DFT results

Ca₂₃PdZr₄O₃₂ in Cmmm by r2SCAN0 => volume 14.2 Å³/atom
Ca3Zr2O7 in Cmcm by HSE06 => calculated band gap 5.04 eV
1T-germanium diiodide by r2SCAN+rVV10 => density 5.09 g/cm³, cohesive energy 2.63 eV/atom; vs experiment: cohesive energy = 2.31 eV per atom (heats of formation)
TiCu₃ in Pm-3m by r2SCAN+rVV10 => density 7.66 g/cm³, cohesive energy 4.20 eV/atom, states at Fermi level 1.245 per eV per atom
palladium monotelluride in P4₂/m, (102) slab by r2SCAN+rVV10 => surface energy 0.73 J/m2
Tl₂PbBi in P4/mmm, (001) slab, same orientation, cut at a different position by r2SCAN => surface energy 0.29 J/m2
Al₇IrW₁₂O₄₈ in P1 by r2SCAN => formation energy -2.49 eV/atom
CsHg₂Bi in Pnma by r2SCAN => bulk modulus 17 GPa
Hf3Fe2Si3 in Cmcm, (001) surface, no spin by LDA => surface energy 2.55 J/m2
La₂Cu₂Ga in Immm by r2SCAN => density 7.18 g/cm³, energy above competing phases 48 meV/atom, cohesive energy 4.04 eV/atom, states at Fermi level 0.95 per eV per atom
Mn₂Ga₅ in P4/mbm, (100) slab by r2SCAN => surface energy 1.03 J/m2
tellurium dioxide in P2₁2₁2₁ by r2SCAN+rVV10 => volume 15.1 Å³/atom; vs experiment: volume = 15.23 Å³/atom (diffraction)
BaAl₅ in P6/mmm, (11-22) slab by PBEsol => surface energy 0.93 J/m2
ordered In₀.₅Al₀.₅Sb in P-4m2, neutral Al vacancy defect (v_Al) by r2SCAN+rVV10 => change of the net moment by a vacancy 0.00 μB
KBiTe₂ in R-3m by PBEsol => density 5.80 g/cm³, energy above competing phases -63 meV/atom
SrSn₃Se₄ in R-3m by r2SCAN+rVV10 => density 5.63 g/cm³, energy above competing phases 66 meV/atom, cohesive energy 3.78 eV/atom
Y6MoO12 in R-3, Zr on Mo's site by the study of a defect (r2SCAN, against HSE06's band edges, with one trapped carrier's self-interaction removed) => defect's formation energy in mid-gap, under the growth that favours it 0.96 eV, defect's formation energy in mid-gap on its cheapest site, under the growth that favours it 0.96 eV
KAgSe in P4/nmm by r2SCAN+rVV10 => calculated least direct gap 0.92 eV
Rb5V3O10 in P41212 by r2SCAN+U => energy of a vacancy of O in a face 4.58 eV
CaAl₂Si₂ in P-3m1, (10-11) slab by r2SCAN => work function 3.66 eV
Bi₄Sb₂S₉ in C2/c, (11-1) slab by r2SCAN+rVV10 => surface energy 0.30 J/m2
MgCoGa in Imma by r2SCAN => formation energy -0.20 eV/atom
Lu₇Bi₈RhO₃₂ in C2 by B3LYP (remark: with spin-orbit coupling) => energy above competing phases 98 meV/atom
Ca7PbZr8(BO3)16 in R-3 by PBE0 => formation energy -3.00 eV/atom